Simulation summary

CaF2-type CoSi<sub>2</sub> | DFT-LDA | electronic density of states near the Fermi level (within about 0.2 eV) 0.351 states/eV per atom | average Fermi velocity 7.399 10⁵ m/s
tetragonal Cu1 O2 Zn1 in P-4m2 | DFT (PBE) | average volume per atom 12 Å^3/atom
molysite (FeCl<sub>3</sub>) in R-3 | r2SCAN+rVV10 | maximum local spin moment 3.947 μ_B [experiment: ordered moment 4.3 μB (for Fe, 4.2 K)]
rhombohedral Cu1 F6 Sn1 in R-3, +2% uniaxial strain along [0001], other dimensions held | DFT (PBEsol) | net spin moment 0.1 μB/atom
cubic perovskite BaZrO<sub>3</sub>, at 9 GPa | SevenNet-0 (machine-learned potential) | lowest optical-branch frequency at the BZ center (negative for an imaginary mode) 107.1 cm-1
tetragonal Mg2 S1 Se1 in P-4m2, +2.4% biaxial strain in the (001) plane | GW (G0W0@PBEsol) | calculated E<sub>g</sub> (direct) 4.127 eV
GeBi2Te4 in I-4m2 | DFT (r2SCAN) (remark: doubtful: it includes the strain energy of another functional's geometry) | E<sub>f</sub> -0.1 eV/atom [experiment: GeBi2Te4 (alloy, R-3m): formation enthalpy -114 kJ/mol, or -0.1688 eV/atom (quantitative DTA)]
beta-Lu<sub>2</sub>Si<sub>2</sub>O<sub>7</sub>, +2.4% uniaxial strain along [100], other dimensions held | DFT (PBEsol) | elastic strain energy 6.182 meV/atom | σ (uniaxial, tension positive) 6.905 GPa
trigonal In2 S1 Se2 in P-3m1, +2% biaxial strain in the (0001) plane | PBE+D3(BJ) | calculated bandgap energy 0.0 eV
W5Mo2C7 in Cm, +2.4% uniaxial strain along [001] | DFT (r2SCAN) | electronic density of states near the Fermi level (within about 0.4 eV) 0.161 states/eV per atom | elastic strain energy 12.10 meV/atom | σ (uniaxial, tension positive) 15.21 GPa
tetragonal Co4 Pt1 Ru1 Si6 in I-42m | PET-OMat-S (machine-learned potential) | E<sub>f</sub> -0.3 eV/atom
TiNbNi2Si4 in P2/m | DFT (PBEsol) (remark: doubtful: it includes the strain energy of another functional's geometry) | E<sub>f</sub> -0.5 eV/atom
monoclinic S2 Zr1 in P2<sub>1</sub>/c | PBE+D3(BJ) | average volume per atom 20 Å^3/atom
trigonal S1 Se1 Ti1 in P-3m1 | rev-vdW-DF2 | single-crystal elastic constant C33 44.99 GPa | single-crystal elastic constant C44 17.07 GPa | isotropic Poisson ratio (VRH) 0.206
rhombohedral Li2 Mn3 Ni1 O8 in R-3m | PBE+U | average volume per atom 10 Å^3/atom
orthorhombic Co2 Mo1 Ti3 in Fmm2, +2% uniaxial strain along [100] | DFT (PBE) | electronic density of states near the Fermi level (within about 0.2 eV) 1.282 states/eV per atom | elastic strain energy 3.218 meV/atom | σ (uniaxial, tension positive) 3.945 GPa